DFT results

- CdGa4Sb4Se [R3m, No. 160], (0001) plane strained biaxially by +1.6%: DFT (PBEsol) atomic volume 29 A^3/atom
- CO2 [P4_2/mnm, No. 136], external pressure of 2 GPa: r²SCAN+D3(BJ) atomic volume 12 A^3/atom [experiment: CO2 (Pa-3) at ambient pressure: volume = 14.82 Å³/atom (150 K, diffraction)]
- ordered Cu3Si0.5Ge0.5 [Pmm2, No. 25]: rSCAN DOS near E_F (about ±0.2 eV) 0.262 states/eV per atom
- CoNi4 [I4/m]: HSE06 hybrid DFT calculated band-gap energy 0.0 eV
- NbRh [Pmma, No. 51]: AM05 DOS near E_F (about ±0.4 eV) 0.907 states/eV per atom
- GaB2P2Sb [P3m1, No. 156]: DFT (PBEsol) bulk modulus B_0 108 GPa
- Cu4Ge2SeSTe4 [Cm]: MS2 (remark: doubtful: it includes the strain energy of another functional's geometry) formation energy -0.1 eV/atom
- P8S9 [R-3m, No. 166]: r²SCAN+D3(BJ) atomic volume 18 A^3/atom
- LaNi12B6 [R-3m]: DFT (PBEsol) DOS near E_F (about ±0.4 eV) 0.529 states/eV per atom, Hill shear modulus 105.0 GPa, Young's modulus (Voigt–Reuss–Hill average) 270.1 GPa, elastic stiffness constant C11 352.9 GPa, elastic stiffness constant C12 146.4 GPa, elastic stiffness constant C13 140.4 GPa
- CoPd3 [P4/nmm]: PBEsol+DMFT long-time d-shell moment in the paramagnet (maximum over sites) 1.512 Bohr magnetons, highest instantaneous on-site magnetic moment of the d electrons 1.897 Bohr magnetons, quasiparticle mass renormalisation 2.924
- ZrTaSn2S8 [P2/m, No. 10]: r²SCAN+D3(BJ) formation energy -1.0 eV/atom
- LaHgPb [P6_3mc, No. 186]: LAK DOS near E_F (about ±0.2 eV) 0.598 states/eV per atom
- Mo6MnFeAl4C4 [Cm, No. 8], +0.8% [010] uniaxial strain: DFT (PBEsol) atomic volume 12 A^3/atom
- Cs2PdS2 [Immm, No. 71], at the lattice parameters of Cs2PdSe2: HSE06 hybrid DFT calculated band-gap energy 2.1 eV
- Ta2W3Co4 [P-3m1, No. 164]: EAM (force field) (remark: without LO-TO splitting) top zone-centre optical mode 231 cm⁻¹
- CrSbBi [C2/m, No. 12], at the lattice parameters of MoSbBi: optB88-vdW DOS near E_F (about ±0.2 eV) 0.762 states/eV per atom
- HfFePd6 [P4/mmm, No. 123]: r2SCAN meta-GGA (remark: not the ground state) net spin moment 0.6 μB/atom
- TaWSSe3 [P-3m1, No. 164], external pressure of 8 GPa: BEEF-vdW DOS near E_F (about ±0.4 eV) 0.351 states/eV per atom
- Li2PtIn [F-43m, No. 216]: r2SCAN meta-GGA elastic stiffness constant C44 47.42 GPa, isotropic Poisson ratio (VRH) 0.357
- GaS [P63/mmc], started as NiAs type: DFT-LDA (remark: doubtful: it includes the strain energy of another functional's geometry) energy relative to the Pnnm phase 146.3 meV/atom
- β-ZrSi [Cmcm], -3% uniaxial strain along [001], other dimensions held: HSE06 hybrid DFT calculated band-gap energy 0.0 eV [experiment: unstrained ZrSi (phase not stated): band gap = 0 eV (metallic, no gap)]
- BaSrCaFeO6 [F-43m, No. 216]: HSE06 hybrid DFT DOS near E_F (about ±0.2 eV) 0.277 states/eV per atom, degree of spin polarisation around E_F -100 %, largest local spin magnetic moment μ_spin 2.631 Bohr magnetons
- ZrVNi2Ge4 [P4mm]: BEEF-vdW atomic volume 15 A^3/atom
- Cd4SSe2Te [I-42m]: PET-OMat-S (machine-learned potential) (remark: without LO-TO splitting) top zone-centre optical mode 244 cm⁻¹
- GaAl2Se3 [C2/m, No. 12], at the lattice parameters of GaAl2Te3: HSE06+D3 average nearest-neighbour interatomic distance 2.483 Å, ⟨d⟩ from the Se site to its 3 NNs 2.532 Å
- AgGaSO [P1, No. 1], ordered, space group P1, 60% unlike pairs: SevenNet-0 (machine-learned potential) (remark: doubtful: a label or description may not fit the structure that was computed) atomic volume 18 A^3/atom
- CaMgCu2As2 [P-3m1, No. 164], at the lattice parameters of CaMgCu2P2: PBEsol+D3(BJ) DOS near E_F (about ±0.2 eV) 0.089 states/eV per atom
- BaLa2Se3 [P-3m1, No. 164]: LDA+U DOS near E_F (about ±0.2 eV) 0.439 states/eV per atom
- La4InSbSe2 [P2/m, No. 10]: DFT (PBEsol) formation energy -1.4 eV/atom
- HfZrS4 [P-3m1]: HISS+SOC calculated band-gap energy 2.0 eV
- UHg2 [P6/mmm, No. 191]: r2SCAN meta-GGA formation energy -0.1 eV/atom [experiment: formation enthalpy = -3.9 kcal/mol, or -0.0564 eV/atom]
- In2GeO2 [I4/mmm, No. 139]: DFT (PBEsol) formation energy -0.7 eV/atom